DFT results

ordered Ga₀.₅Al₁.₅O₃ (R32, No. 155) by PBEsol+D3 => computed energy gap 4.75 eV [experiment: Ga0.5Al1.5O3 (alloy, R-3c): band gap 7.88 eV (film, XPS energy-loss onset)]
Ge5Si7 (P3m1), -0.5% biaxial strain in the (10-10) plane by HSE => computed energy gap 0.69 eV
Ag₂PdSn (Pm, No. 6), +0.8% [100] uniaxial strain by GGA-PBEsol => computed energy gap 0.00 eV
ZnCl₂ (R3̄m, No. 166) by GW (G0W0@PBEsol) => computed energy gap 6.21 eV
willemite-II Si3N4 (I-43d), -1.5% biaxial strain in the (110) plane by HSE06@PBE => computed energy gap 5.45 eV [experiment: unstrained Si3N4 (cubic spinel, Fd-3m): band gap 4.8 eV (powder, soft X-ray absorption and emission spectroscopy)]
zircon-type ZrSiO₄ by PBE0@PBE => computed energy gap 7.49 eV [experiment: band gap 6.5 eV (body-centred tetragonal, approximate experimental value)]
ZrTi₃V₂N₆ (Pmm2, No. 25), ε_biax = -0.8% in the (001) plane by GGA-PBEsol => computed energy gap 0.00 eV
Ga₄P₂AsSb (Amm2, No. 38) by HSE => computed energy gap 0.90 eV
InCu₇O₄ (C2/m, No. 12) by HSE06+D3(BJ) => computed energy gap 1.17 eV
Pb₂ZrTiO₆ (P4mm, No. 99), ε_biax = -3.6% in the (110) plane by HSEsol => computed energy gap 3.32 eV
AuCu3In2 (P-6m2) by GGA-PBE => computed energy gap 0.00 eV
Pb₂HfTiO₆ (Pmm2, No. 25), biaxially strained by +1.6% in the (001) plane, cell otherwise fixed by MS2 => computed energy gap 2.43 eV
TlCu₄Se₃ (P4/mmm, No. 123), -2% [001] uniaxial strain by GGA-PBEsol => computed energy gap 0.00 eV
orthorhombic ZnGeN₂ by HSE06@PBE => computed energy gap 3.17 eV [experiment: band gap 3.2 eV (powder, diffuse reflectance at room temperature)]
ordered PbTe₀.₅S₀.₅ (R3̄m, No. 166), +2% [112̄0] uniaxial strain by GGA-PBE => computed energy gap 0.45 eV
TiTaFe₂ (Fm3̄m, No. 225) by GGA-PBE => computed energy gap 0.00 eV